DFT results

Formula	Symmetry	System	Method	Result	experiment
δ-WN	-	on the lattice of WC	optB88-vdW	electronic density of states near the Fermi level (within about 0.2 eV) 0.520 states/eV per atom; mean magnitude of the group velocity on the Fermi surface 6.827 10⁵ m/s	-
tetragonal Al2AsSb	No. 115	-	HSE03	theoretical VBM–CBM gap 1.23 eV	-
1T-TiLiS2	-	+1.6% biaxial strain in the (11-20) plane	GGA-PBEsol	bulk resistivity at room temperature 85.5 uOhm cm	-
fcc Ti	-	+1.6% biaxial strain in the (111) plane	GGA-PBEsol	electronic density of states near the Fermi level (within about 0.2 eV) 1.685 states/eV per atom; mean magnitude of the group velocity on the Fermi surface 3.463 10⁵ m/s; direction-averaged Drude plasma frequency 5.880 eV; basal-plane Drude plasma energy ħω_p 5.925 eV; bare c-axis plasma frequency ω_p,c 5.789 eV; ρ × λ (directional average) 5.436 10⁻¹⁶ Ω m²	unstrained Ti (P63/mmc): plasma energy 2.52 eV (Drude fit by eye to infrared optical constants)